Computed values

Task: estimate the PBE result for In6PAs3Sb2 (P3m1) (+2.4% biaxial strain in the (0001) plane) (remark: doubtful: the k-mesh, or the interpolation on it, may be too coarse).
Answer: smallest first-neighbour distance of antimony 3.096 Å and d_max from Sb to its first coordination shell 3.132 Å

Task: estimate the PBE result for InGaSb2 (No. 156) (at 1 GPa).
Answer: volumetric strain -2.365 %

Task: estimate the MACE-MPA-0 (machine-learned potential) result for chalcopyrite AgGaS2 (I-42d).
Answer: cell volume per atom 22.2 A^3/atom
As measured, it has a volume of 21.30 Å³/atom (diffraction).

Q: What does PBEsol give for In2PAs (No. 115)?
A: The softest optical mode frequency at q = 0 (negative if unstable) is 55.56 cm⁻¹.

Task: estimate the revPBE result for AgIn (No. 166).
Answer: DOS near EF (about ±0.2 eV) 0.368 states/eV per atom

Task: estimate the PBE result for YFeB2 (No. 62).
Answer: ΔEf -0.48 eV atom⁻¹

Q: What does HSE06@PBE give for Ca2SnTeO6 (No. 12)?
A: The theoretical band gap is 2.20 eV.

Q: What does LDA give for Se (No. 12) (at 6 GPa)?
A: The Fermi-surface average of vF is 6.570 10⁵ m/s.

Task: estimate the PBEsol result for Sr3Mn2O5Br2 (I4/mmm).
Answer: cell volume per atom 16.3 A^3/atom

Task: estimate the PBEsol result for BaK2S2 (P-3m1) (+1% uniaxial strain along [11-20]).
Answer: theoretical lowest direct bandgap 2.788 eV

Q: What does BLYP give for Pd5NiGe3 (Amm2) (remark: doubtful: it includes the strain energy of another functional's geometry)?
A: The ΔEf is -0.30 eV atom⁻¹.

Task: estimate the r2SCAN result for ThGa2 (I41/amd).
Answer: cell volume per atom 22.2 A^3/atom
In the lab, it shows a volume of 21.95 Å³/atom (diffraction).

Task: estimate the r2SCAN result for Zr3HfO8 (No. 215).
Answer: theoretical lowest direct bandgap 4.678 eV

Task: estimate the PBE result for GaAlP2 (No. 115) (+2% biaxial strain in the (001) plane, other dimensions held).
Answer: static dielectric constant ε0 12.1

Q: What does LDA give for MgPbSSe (No. 156)?
A: The hole effective mass mh* harmonically averaged over directions is 0.571 m₀, the stiffness matrix element C11 is 48.37 GPa, the stiffness matrix element C12 is 33.60 GPa, the stiffness matrix element C13 is 39.11 GPa and the stiffness matrix element C33 is 65.95 GPa.

Task: estimate the PBE+D3(BJ) result for SnMoS2Se2 (No. 156) (+1.6% biaxial strain in the (0001) plane).
Answer: a 3.486 Å, unit-cell parameter c 12.01 Å, density 5.738 g cm⁻³, mean nearest-neighbor separation 2.566 Å, smallest first-neighbour distance of sulfur 2.476 Å and d_max from S to its first coordination shell 2.585 Å